Computed values

Mg3Hf2ZrIr3Al3 [Imm2]
functional: GW (G0W0 from HSE06)
calculated energy gap: 1.59 eV

Au3In [Pmmn], +1.5% biaxial strain in the (001) plane, other dimensions held
functional: DFT-r2SCAN
calculated energy gap: 0.00 eV

RhAsSe [P2$_1$3, no. 198], +0.75% biaxial strain in the (111) plane
functional: DFT-HSE06
calculated energy gap: 1.43 eV

TaPtAl [I4mm, no. 107]
functional: DFT-HSE06
calculated energy gap: 0.00 eV

epsilon-iron monosilicide
functional: MN12-SX
calculated energy gap: 1.93 eV
experimental value: band gap 0.06 eV (ε, B20)

BaAgI$_2$Br [C2, no. 5]
functional: GW (G0W0 from r2SCAN)
calculated energy gap: 4.63 eV

Hf$_3$SnSe$_5$Te$_3$ [P3m1, no. 156]
functional: DFT (LDA)
calculated energy gap: 0.00 eV

SnSi$_4$GeC$_4$ [Cm, no. 8]
functional: DFT-r2SCAN
calculated energy gap: 0.00 eV

Zn$_3$Hg$_2$Te$_5$ [R3m, no. 160], on the lattice of Cd3Hg2Te5
functional: SCAN0
calculated energy gap: 1.14 eV

InGaN$_2$ [R3m, no. 160]
functional: DFT-HSE06
calculated energy gap: 1.18 eV
experimental value: In0.5Ga0.5N (alloy, wurtzite, P63mc): band gap 1.75 eV (film, 295 K, optical absorption)

TiMo$_2$Nb$_3$C$_3$ [R3, no. 146]
functional: HSE12
calculated energy gap: 0.00 eV

Li4CuNBrCl [Imm2], +1% biaxial strain in the (010) plane
functional: GW (G0W0 from r2SCAN)
calculated energy gap: 2.22 eV

Ga$_3$AlAs$_2$N$_2$ [Cmm2, no. 35]
functional: HISS
calculated energy gap: 0.00 eV

PtS [P42/mmc], -1.5% uniaxial strain along [100], other dimensions held
functional: WC
calculated energy gap: 0.39 eV
experimental value: unstrained PtS (P42/mmc): optical gap 0.8 eV (300 K, direct)

K2Na2MgZn3P4 [Fmm2], +3% uniaxial strain along [100]
functional: DFT-PBEsol
calculated energy gap: 0.80 eV

HfNbN [Cmmm, no. 65]
functional: DFT-r2SCAN
calculated energy gap: 0.00 eV

VS$_2$ (vanadium disulfide) [P6$_3$mc, no. 186]
functional: HISS+SOC
remark: not the ground state; doubtful
calculated energy gap: 0.00 eV

Sr$_2$Sn [Fm$\bar{3}$m, no. 225], at 2 GPa
functional: r2SCANh
calculated energy gap: 1.01 eV

HgSn$_2$Se$_2$Te [P3m1, no. 156]
functional: DFT-HSE06
calculated energy gap: 0.00 eV

TaNb2TiN4 [P3m1]
functional: DFT (LDA)
calculated energy gap: 0.00 eV

Ti$_2$Cu$_3$Ag [P$\bar{6}$m2, no. 187]
functional: optB88-vdW
calculated energy gap: 0.00 eV

ZnI$_2$ (zinc iodide) [P$\bar{3}$m1, no. 164]
functional: DD-r2SCANH
calculated energy gap: 3.56 eV
experimental value: ZnI2 (I41/acd): band gap 4.75 eV

MgYAu2Cd2 [P-3m1]
functional: HSE12
calculated energy gap: 0.00 eV

CaS2 [I4/mcm], on the lattice of BaS2
functional: DD-PBE0
calculated energy gap: 2.43 eV